DFT results

With SevenNet-0 (machine-learned potential), we obtain for CdSiCS [P3m1] (remark: without LO-TO splitting) a highest zone-center phonon frequency of 673 cm-1. Calculations on GaInSe2 [P4/mmm] with GGA-PBE (remark: without LO-TO splitting) yield a highest zone-center phonon frequency of 141 cm-1. With PET-OMAD-S (machine-learned potential), we obtain for Nb2Ta2HfN5 [I4/mmm] (remark: without LO-TO splitting) a highest zone-center phonon frequency of 632 cm-1. Calculations on Pb2HfTiO6 [Amm2] with SevenNet-0 (machine-learned potential) (remark: without LO-TO splitting) yield a highest zone-center phonon frequency of 766 cm-1. Measurements on unstrained InGaP2 (alloy, F-43m) find a highest zone-centre phonon of 372 cm⁻¹ (infrared transmission). With PBE+D3(BJ), we obtain for InGaP2 [P-4m2] (on the lattice of InGaAs2) (remark: without LO-TO splitting) a highest zone-center phonon frequency of 291 cm-1. With GGA-PBE, we obtain for zirconium monotelluride (ZrTe) [P-6m2] (+0.75% biaxial strain in the (0001) plane) (remark: without LO-TO splitting) a highest zone-center phonon frequency of 199 cm-1. Calculations on PbCa2BaO [P4/mmm] (+1% biaxial strain in the (100) plane) with SevenNet-0 (machine-learned potential) (remark: without LO-TO splitting) yield a highest zone-center phonon frequency of 250 cm-1. Calculations on Al7P2As5 [R3m] with GFN1-xTB (tight binding) (remark: without LO-TO splitting) yield a highest zone-center phonon frequency of 429 cm-1. Calculations on cubic calcium titanium trioxide (at 8 GPa) with rigid-ion Morse (force field) (remark: without LO-TO splitting) yield a highest zone-center phonon frequency of 804 cm-1. Calculations on Al3In [I4/mmm] (-2% biaxial strain in the (001) plane) with LDA (remark: doubtful: the k-mesh, or the interpolation on it, may be too coarse; without LO-TO splitting) yield a highest zone-center phonon frequency of 241 cm-1. Calculations on Ni2CdO4 [Fd-3m] with MACE-MPA-0 (machine-learned potential) (remark: without LO-TO splitting) yield a highest zone-center phonon frequency of 583 cm-1. With GGA-PBEsol, we obtain for AlGaN2 [P3m1] (remark: without LO-TO splitting) a highest zone-center phonon frequency of 767 cm-1. Calculations on Pb3Si4Ge7 [Cm] with PET-OMat-S (machine-learned potential) (remark: without LO-TO splitting) yield a highest zone-center phonon frequency of 363 cm-1. With GGA-PBEsol, we obtain for MgZnO2 [I-42d] (-0.5% biaxial strain in the (100) plane) (remark: without LO-TO splitting) a highest zone-center phonon frequency of 548 cm-1. With GGA-PBE, we obtain for indium monobismuthide (InBi) [Fm-3m] (remark: without LO-TO splitting) a highest zone-center phonon frequency of 85 cm-1. When Si0.5Ge0.5 (diamond-type random alloy, Fd-3m) is measured, the highest zone-centre phonon is 490 cm⁻¹ (film, 300 K, Raman scattering). Calculations on zinc blende SiGe [F-43m] with CHGNet 0.3.0 (machine-learned potential) (remark: without LO-TO splitting) yield a highest zone-center phonon frequency of 238 cm-1. In experiments on unstrained InS (Pnnm), the highest zone-centre phonon is 317.6 cm⁻¹ (single crystal, 300 K, Raman scattering). With PET-MAD-S 1.6+D3(BJ) (machine-learned potential), we obtain for indium(II) sulfide (InS) [P-6m2] (+1.5% biaxial strain in the (0001) plane) (remark: without LO-TO splitting) a highest zone-center phonon frequency of 293 cm-1. With GGA-PBE, we obtain for hcp Cu [P63/mmc] (-1% biaxial strain in the (0001) plane) (remark: without LO-TO splitting) a highest zone-center phonon frequency of 248 cm-1. Calculations on beta-nickel monoaluminide with EAM (force field) (remark: without LO-TO splitting) yield a highest zone-center phonon frequency of 274 cm-1. With PET-OMAD-S (machine-learned potential), we obtain for AlBNAs [R3m] (on the lattice of AlBNP) (remark: without LO-TO splitting) a highest zone-center phonon frequency of 916 cm-1. With GGA-PBEsol, we obtain for WTaSi4 [Cmmm] (-0.75% uniaxial strain along [001]) (remark: without LO-TO splitting) a highest zone-center phonon frequency of 403 cm-1. Calculations on ZrWO5 [I4mm] with PET-MAD-S 1.6 (machine-learned potential) (remark: without LO-TO splitting) yield a highest zone-center phonon frequency of 1031 cm-1. With GGA-PBEsol, we obtain for ScInO3 [C2/m] (remark: without LO-TO splitting) a highest zone-center phonon frequency of 649 cm-1. Calculations on InTi [Pm-3m] (on the lattice of HfIn) with vdW-DF-cx (remark: without LO-TO splitting) yield a highest zone-center phonon frequency of 171 cm-1. As measured, unstrained HfSiO4 (I41/amd) has a highest zone-centre phonon of 1018 cm⁻¹ (Raman spectroscopy). Calculations on hafnium(IV) silicate (HfSiO4) [Cmmm] (on the lattice of TiSiO4) with GGA-PBEsol (remark: without LO-TO splitting) yield a highest zone-center phonon frequency of 982 cm-1. Calculations on Al2YLaO6 [P4/mmm] with SevenNet-l3i5 (machine-learned potential) (remark: without LO-TO splitting) yield a highest zone-center phonon frequency of 751 cm-1. Calculations on Si5C3 [P-43m] (-3% biaxial strain in the (001) plane) with PET-OMat-S (machine-learned potential) (remark: without LO-TO splitting) yield a highest zone-center phonon frequency of 716 cm-1. Calculations on InAg2Ge [Fm-3m] with GGA-PBEsol (remark: without LO-TO splitting) yield a highest zone-center phonon frequency of 116 cm-1. Experiment gives unstrained AlAs (zinc blende, F-43m) a highest zone-centre phonon of 363 cm⁻¹ (Raman). Calculations on aluminium arsenide (AlAs) (+1% biaxial strain in the (001) plane) with CHGNet 0.3.0 (machine-learned potential) (remark: without LO-TO splitting) yield a highest zone-center phonon frequency of 202 cm-1. With PET-OMat-S (machine-learned potential), we obtain for PdNi3GeSi3 [Pm] (remark: without LO-TO splitting) a highest zone-center phonon frequency of 395 cm-1. When LiNbO3 (R-3) at ambient pressure is measured, the highest zone-centre phonon is 738 cm⁻¹ (powder, Raman scattering). Calculations on ilmenite lithium metaniobate (at 12 GPa) with WC (remark: without LO-TO splitting) yield a highest zone-center phonon frequency of 796 cm-1. Calculations on Al2SrBaAs2 [Pm] with MACE-MPA-0 (machine-learned potential) (remark: without LO-TO splitting) yield a highest zone-center phonon frequency of 264 cm-1.